DFT results

Task: estimate the DFT (PBEsol) result for LiIr3 (Imm2).
Answer: cell length a 2.6658 Å, cell parameter along the b axis 8.6675 Å and c lattice constant 4.6538 Å
When it is measured, a = 2.673, b = 8.695, c = 4.67 Å (diffraction, on the paper's own axes).

Q: What does r2SCAN+rVV10 give for aluminum-doped, cation-deficient Zn0.67Mg0.33O, hexagonal BN-like polymorph with planarity enforced, 8.33% dopant and 4.17% compensating vacancies on cation sites (unstressed, disorder represented by a single Zn26Mg16Al4O48 quasirandom cell) (remark: not checked against measurements)?
A: The cell length a is 3.410 Å and the c-axis lattice constant is 4.312 Å.

Task: estimate the DFT (LDA) result for Y/Al co-doped BaTiO3 perovskite (6 Y replacing Ba and 6 Al replacing Ti per 8 f.u.) (one SQS supercell, zero stress, Cc symmetry, apc ≤ bpc ≤ cpc) (remark: not checked against measurements).
Answer: a-axis length 3.723 Å, unit-cell edge length b 3.745 Å, c lattice parameter 3.745 Å and volume per formula unit 52.22 Å3

Q: What does DFT (LDA) give for layered hexagonal (held flat) ZnO with Li on 16.7% of the cation sites and Al on 16.7% of the cation sites (stress-free, one quasi-random Zn32Li8Al8O48 cell) (remark: not checked against measurements)?
A: The cell length a is 3.357 Å and the c-axis lattice constant is 4.247 Å.

Task: estimate the DFT (PBEsol) result for the zinc-blende phase of ZnO in which sodium substitution for 8.33% of the cations is compensated by vacancies on 4.17% of the oxygen sublattice (unstressed, disorder represented by a single Zn44Na4O46 quasirandom cell) (remark: not checked against measurements).
Answer: cell length a 4.580 Å

Task: estimate the DFT (r2SCAN) result for cubic rocksalt (B1) GaN with magnesium and germanium substituting 4.17% and 4.17% of the cations, respectively (unstressed, disorder represented by a single Ga44Mg2Ge2N48 quasirandom cell) (remark: not checked against measurements).
Answer: cell length a 4.221 Å

Q: What does DFT (LDA) give for rutile TiO2 with 2 Al for Ti and 1 O vacancy in 8 formula units (lowest arrangement found, (101) film strained 50% of the way to the lattice of MoO2, space group P1, the ideal rutile cell's axes) (remark: not checked against measurements; the film keeps a shear from its dopants' order)?
A: The a-axis length is 4.529 Å, the unit-cell edge length b is 4.660 Å and the c lattice parameter is 2.907 Å.

Q: What does DFT (PBEsol) give for anatase TiO2 with 1 Zn for Ti and 1 W for Ti in 16 formula units (lowest arrangement found, stress-free, space group Pmm2, the ideal anatase cell's axes a ≤ b) (remark: not checked against measurements)?
A: The a-axis length is 3.772 Å, the unit-cell edge length b is 3.784 Å, the c lattice parameter is 9.629 Å and the volume per formula unit is 34.35 Å3.

Task: estimate the r2SCAN+rVV10 result for In/F co-doped BaTiO3 perovskite (1 In replacing Ti and 1 F replacing O per 8 f.u.) (most stable configuration found, fully relaxed, P1 symmetry, pseudocubic a ≤ b ≤ c) (remark: not checked against measurements).
Answer: a-axis length 4.020 Å, unit-cell edge length b 4.041 Å, c lattice parameter 4.055 Å, volume per formula unit 65.88 Å3, mean interoctahedral B–X–B bond angle 172.6 ° and largest deviation of α, β or γ from 90° 0.2 °

Task: estimate the DFT (LDA) result for a perovskite BaTiO3/BaZrO3 (110) superlattice (repeated bilayers of 1 and 1 cation planes, free of stress, P4mm symmetry, pseudocubic axes chosen so that a ≤ b) (remark: not checked against measurements).
Answer: a-axis length 4.022 Å, unit-cell edge length b 4.022 Å, c lattice parameter 4.127 Å, volume per formula unit 66.74 Å3 and mean interoctahedral B–X–B bond angle 175.3 °

Q: What does DFT (PBEsol) give for Ga-Gd co-doped h-BN-like AlN (16.7% Ga, 16.7% Gd of cation sites), constrained to be planar (unstressed, disorder represented by a single Al32Ga8Gd8N48 quasirandom cell) (remark: not checked against measurements)?
A: The cell length a is 3.438 Å and the c-axis lattice constant is 4.412 Å.

Task: estimate the DFT (r2SCAN) result for Mo3Al (Pm-3n).
Answer: cell length a 4.947 Å
In the lab, it shows a = 4.95 Å (A15).

Task: estimate the r2SCAN+rVV10 result for Mg-W codoped zincblende AlN with 25% and 8.33% of the cations replaced, respectively (unstressed, disorder represented by a single Al32Mg12W4N48 quasirandom cell) (remark: not checked against measurements).
Answer: cell length a 4.480 Å

Q: What does DFT (PBEsol) give for B1-phase ZnO with Y occupying 8.33% of the cation sites and 4.17% of the cation sites vacant for charge compensation (unstressed, disorder represented by a single Zn42Y4O48 quasirandom cell) (remark: not checked against measurements)?
A: The cell length a is 4.317 Å.

Q: What does r2SCAN+rVV10 give for Zn-Ti co-doped h-BN-like GaN (8.33% Zn, 8.33% Ti of cation sites), constrained to be planar (εxx = εyy = 0% referred to the wurtzite phase's (0001) plane, one SQS realization, Ga40Zn4Ti4N48) (remark: not checked against measurements)?
A: The cell length a is 3.196 Å and the c-axis lattice constant is 4.954 Å.

Task: estimate the DFT (LDA) result for layered hexagonal (held flat) AlN with Ca on 8.33% of the cation sites and Ti on 8.33% of the cation sites (clamped to the wurtzite phase's (0001) plane at +1% biaxial strain, one quasi-random Al40Ca4Ti4N48 cell) (remark: not checked against measurements).
Answer: cell length a 3.194 Å and c-axis lattice constant 4.365 Å